Calculated properties

With HSE06 hybrid DFT, we obtain for Pd₈Zn₂Sb in No. 12 a computed energy band gap of 0.00 eV.

With r²SCAN+SOC, we obtain for the (101̄0) surface of La₃CSb in No. 194 (6.0 Å thick film) a surface energy of 0.58 J m-2.

Calculations on Cd substituting for Mn in CrMnFeGa in F-43m (1 in 8) with r2SCAN meta-GGA (remark: doubtful: it includes the strain energy of another functional's geometry) yield a ΔE_sub of 0.46 eV.

Calculations on Mg₂Cd₃S₃Te₂ in No. 160 with DFT (PBEsol) yield a frequency of the lowest Γ-point optical mode (negative values denote imaginary frequencies) of 23.60 1/cm.

Calculations on Si incorporated on the Ge sublattice (Si_Ge) in Mg₃Ge₂ in No. 96 (substitution level 1/16) with DFT (PBEsol) yield a DOS within ~0.4 eV of EF of 0.311 states/eV per atom.

With r2SCAN meta-GGA, we obtain for Mn incorporated on the Ru sublattice (Mn_Ru) (13-fold site) in MoRu₃Si₂ in No. 123 (substitution level 1/12) a lattice parameter a of 2.866 angstrom, a c of 9.454 angstrom, an average distance from the impurity site to the 13 nearest atoms of 2.666 angstrom and a lattice volume change on a per-atom basis of -0.819 %.

With HSE06 hybrid DFT, we obtain for BeZn3Te4 in P-43m a computed energy band gap of 2.67 eV.

Calculations on Sn₈Ge₄Pb₃Si in No. 6 with DFT (PBEsol) yield a formation energy per atom of 0.14 eV atom⁻¹.

With DFT (PBEsol), we obtain for Sc₄IrCo₂ in No. 166 (remark: without LO-TO splitting) a highest Γ-point phonon frequency of 275 1/cm.

Calculations on Ir substituting for Ta in B-Ta2O5 in C2/c (25% Ir) with DFT-LDA (remark: doubtful: the moment doesn't fit the electron count, so bands are partly filled on this k-mesh) yield a net spin magnetisation per cell of 0.689 μ_B and a highest spin magnetic moment among all atomic sites of 0.345 μ_B.

Calculations on the (010) surface of Ga₃AlN₄ in No. 8 (6.3 Å thick film) with DFT-LDA yield a computed direct band gap of 2.075 eV. As measured, Ga3AlN4 (alloy, P63mc) has a band gap of 3.95 eV (film, 106 nm, 300 K, spectroscopic ellipsometry).

With HSE06 hybrid DFT, we obtain for FeCu₂Al₄ in No. 139 a DOS within ~0.4 eV of EF of 0.351 states/eV per atom, a polycrystalline shear modulus in the Voigt-Reuss-Hill approximation of 75.68 GPa, a Young's modulus E in the Hill approximation of 188.7 GPa, a c11 of 241.8 GPa, a c12 of 50.39 GPa and a c13 of 83.84 GPa.